Computed values

[LDA] La3SbBi2 (P-3m1): average volume per atom = 33.8 A^3/atom
[WC] GaNaSe2S (Cm, no. 8): average volume per atom = 23.4 A^3/atom
[PBEsol+D3] potassium sulfhydrate (P21/m, no. 11), +1.2% biaxial strain in the (001) plane: average volume per atom = 22.1 A^3/atom
[r²SCAN] Al4BSb5 (R3m, no. 160): average volume per atom = 27.3 A^3/atom
[HSE12s] Co3AsTe4 (I-42m, no. 121): average volume per atom = 30.5 A^3/atom
[r²SCAN] CdHgC4N4S4 (I-4, no. 82), -1.5% uniaxial strain along [100]: average volume per atom = 20.4 A^3/atom
[PBEsol+D3(BJ)] InRb2Br5 (P4/mmm, no. 123): average volume per atom = 35.6 A^3/atom
[GGA-PBEsol] KSr2Nb3O10 (P4/mmm): average volume per atom = 14.5 A^3/atom
[LDA] Pt4S7Te (R3m): average volume per atom = 20.6 A^3/atom
[GGA-PBEsol] Mo2GaC MAX phase (P63/mmc), +1% biaxial strain in the (0001) plane: average volume per atom = 13.1 A^3/atom
[r²SCAN] D019 SnNi3, +0.8% biaxial strain in the (0001) plane: average volume per atom = 12.7 A^3/atom [experiment: unstrained SnNi3 (P63/mmc): volume 12.89 Å³/atom (diffraction)]
[GGA-PBEsol] Ba4SeS2Te (Pmmm): average volume per atom = 35.2 A^3/atom
[r²SCAN] NiRhSi4 (P4/mmm): average volume per atom = 13.9 A^3/atom
[WC] MgCd5SSe5 (R3, no. 146): average volume per atom = 27.1 A^3/atom
[BLYP] ZnSc2Mg (Fm-3m, no. 225): average volume per atom = 21.3 A^3/atom
[r²SCAN] cristobalite-type AlPO4 (I-4), -1% biaxial strain in the (001) plane: average volume per atom = 15.2 A^3/atom [experiment: unstrained AlPO4 (P3121): volume 12.86 Å³/atom (diffraction)]
[r2SCAN+D3(BJ)] TaPO5 (P4/nmm, no. 129): average volume per atom = 11.8 A^3/atom [experiment: TaPO5 (P21/c): volume 14.08 Å³/atom (diffraction)]
[GGA-PBEsol] Pt4MoV (Pmmm, no. 47): average volume per atom = 14.5 A^3/atom
[PET-MAD-S 1.6 (machine-learned potential)] In2NaRbSi2 (P4mm, no. 99): average volume per atom = 28.6 A^3/atom
[HSE06] CuAgCa2As2 (P-6m2, no. 187): average volume per atom = 21.5 A^3/atom
[MS-B86bl] Hg4MgSe2Te3 (I-4m2, no. 119): average volume per atom = 32.5 A^3/atom
[PET-OMat-S (machine-learned potential)] HfTe (I41md, no. 109): average volume per atom = 23.6 A^3/atom
[AM05] LuRbTe2 (R-3m, no. 166): average volume per atom = 35.2 A^3/atom
[optB88-vdW] LaRhP (I41md), -0.8% uniaxial strain along [110]: average volume per atom = 21.0 A^3/atom